HfAuIn [F-43m] by DFT-r2SCAN → volume 22.1 Å³/atom
As2Cr2Sc [P4/nmm] by r²SCAN+rVV10 → volume 17.4 Å³/atom
La2O3 [R32] by DFT-r2SCAN → volume 17.9 Å³/atom [observed: La2O3 (Ia-3): volume = 18.62 Å³/atom (diffraction)]
AsO5V [P1] by DFT-r2SCAN → volume 17.6 Å³/atom [observed: AsO5V (P21/c): volume = 11.92 Å³/atom (298 K, diffraction)]